Calculated properties

In the lab, Cu2ZnSnS4 (ordered kesterite, I-4) shows a bulk modulus of 74 GPa (300 K, high-pressure powder XRD). At the r²SCAN level, PMCA CZTS shows a linear pressure coefficient of E_g of 25.7 meV/GPa, a computed volumetric deformation potential of the energy gap of -2.00 eV, a computed derivative of the smallest direct gap with respect to ln V of -2.52 eV and a B of 77.7 GPa.
At the r2SCAN+U level, CaMnF₄ [I4/mcm] shows a linear pressure coefficient of E_g of 98.8 meV/GPa, a computed volumetric deformation potential of the energy gap of -6.89 eV, a computed derivative of the smallest direct gap with respect to ln V of -6.13 eV, a volume dependence of the magnetic moment, ∂ln m/∂ln V of 0.07 and a B of 69.7 GPa.
According to r2SCAN+U, Ba₃Fe(BO₃)₃ [R-3] has a linear pressure coefficient of E_g of 13.2 meV/GPa, a computed volumetric deformation potential of the energy gap of -1.20 eV, a computed derivative of the smallest direct gap with respect to ln V of -1.20 eV, a volume dependence of the magnetic moment, ∂ln m/∂ln V of 0.01 and a B of 91.1 GPa.
Experimentally, ZrCoSb (F-43m) has a bulk modulus of 135 GPa. At the r²SCAN level, half-Heusler ZrCoSb shows a linear pressure coefficient of E_g of 5.1 meV/GPa, a computed volumetric deformation potential of the energy gap of -0.75 eV, a computed derivative of the smallest direct gap with respect to ln V of -2.11 eV and a B of 146 GPa.
At the r2SCAN+U level, Y₄CoCr₃O₁₂ [P-1] shows a linear pressure coefficient of E_g of 4.4 meV/GPa, a computed volumetric deformation potential of the energy gap of -0.90 eV, a computed derivative of the smallest direct gap with respect to ln V of -1.23 eV, a volume dependence of the magnetic moment, ∂ln m/∂ln V of 0.54 and a B of 205 GPa.
According to r²SCAN, Sr₂SnF₈ [C2/m] has a linear pressure coefficient of E_g of 35.6 meV/GPa, a computed volumetric deformation potential of the energy gap of -2.14 eV, a computed derivative of the smallest direct gap with respect to ln V of -2.14 eV and a B of 59.9 GPa.
At the r²SCAN level, AgGaSeS [Cc] shows a linear pressure coefficient of E_g of 55.4 meV/GPa, a computed volumetric deformation potential of the energy gap of -3.34 eV, a computed derivative of the smallest direct gap with respect to ln V of -3.34 eV and a B of 60.2 GPa.
At the r²SCAN level, alpha-copper(II) arsenate [P2₁/c] shows a linear pressure coefficient of E_g of 5.1 meV/GPa, a computed volumetric deformation potential of the energy gap of -0.55 eV, a computed derivative of the smallest direct gap with respect to ln V of -1.16 eV, a volume dependence of the magnetic moment, ∂ln m/∂ln V of 0.16 and a B of 109 GPa.
At the r2SCAN+U level, Mn₂P₄O₁₃ [C222₁] shows a linear pressure coefficient of E_g of -12.8 meV/GPa, a computed volumetric deformation potential of the energy gap of 0.65 eV, a computed derivative of the smallest direct gap with respect to ln V of 0.54 eV, a volume dependence of the magnetic moment, ∂ln m/∂ln V of 0.12 and a B of 50.8 GPa.
According to r²SCAN, Mg2AuInS4 [I-42m] has a linear pressure coefficient of E_g of 48.8 meV/GPa, a computed volumetric deformation potential of the energy gap of -3.09 eV, a computed derivative of the smallest direct gap with respect to ln V of -3.09 eV and a B of 63.3 GPa.
At the r2SCAN+rVV10 level, C₆H₆CdN₄O₄ [P-1] shows a linear pressure coefficient of E_g of -71.5 meV/GPa, a computed volumetric deformation potential of the energy gap of 1.15 eV, a computed derivative of the smallest direct gap with respect to ln V of 1.15 eV and a B of 16.1 GPa.
At the r²SCAN level, MgCr3VS8 [R3m] shows a linear pressure coefficient of E_g of 17.2 meV/GPa, a computed volumetric deformation potential of the energy gap of -1.13 eV, a computed derivative of the smallest direct gap with respect to ln V of -0.47 eV, a volume dependence of the magnetic moment, ∂ln m/∂ln V of 0.22 and a B of 65.9 GPa.